SCAN predicts that SnAsO3 (Fm-3m, No. 225) has a theoretical lowest direct band-gap energy E_dir of 1.144 eV.
rev-vdW-DF2 gives ordered BaZr0.5Ti0.5O3 (P4/mmm, No. 123) a theoretical lowest direct band-gap energy E_dir of 2.268 eV.
LDA gives α-quartz SiO2 (P3121) a theoretical lowest direct band-gap energy E_dir of 6.248 eV. Experiment gives SiO2 (P42/mnm) an optical gap of 8.75 eV (single crystal, 290 K, optical absorption threshold).
GW (G₀W₀@PBE) gives 2H-gallium(III) phosphide a theoretical lowest direct band-gap energy E_dir of 1.908 eV. Experimentally, GaP (P63mc) has a band gap of 2.19 eV (nanostructure, film, 10 K, photoluminescence excitation).
PBE0 gives Hg6SSe2Te3 (P3m1, No. 156) (at the lattice parameters of Cd6SSe2Te3) (remark: doubtful: the k-mesh, or the interpolation on it, may be too coarse) a theoretical lowest direct band-gap energy E_dir of 0.548 eV.
PBE gives Pb2HfTiO6 (P4/mmm) a theoretical lowest direct band-gap energy E_dir of 2.325 eV.
HSEsol gives La2Y2Lu2O9 (P3m1, No. 156) (under uniaxial strain of +2.4% in the [0001] direction) a theoretical lowest direct band-gap energy E_dir of 5.259 eV.
r²SCAN gives Y2PF3 (Cmmm, No. 65) (under 4 GPa) a theoretical lowest direct band-gap energy E_dir of 1.188 eV.
HSE06@PBE predicts that W2SSe3 (P-3m1) has a theoretical lowest direct band-gap energy E_dir of 2.031 eV.
PBE+D3(BJ) predicts that MoSSe (P-6m2) (-1% biaxial strain in the (0001) plane) has a theoretical lowest direct band-gap energy E_dir of 1.011 eV.
HSE06@PBE gives ordered InP0.5As0.5 (P3m1, No. 156) (under uniaxial strain of -1% in the [0001] direction) a theoretical lowest direct band-gap energy E_dir of 0.852 eV.
HSE06@PBE predicts that ordered Mg0.5Zn0.5Se (R3m, No. 160) has a theoretical lowest direct band-gap energy E_dir of 2.476 eV.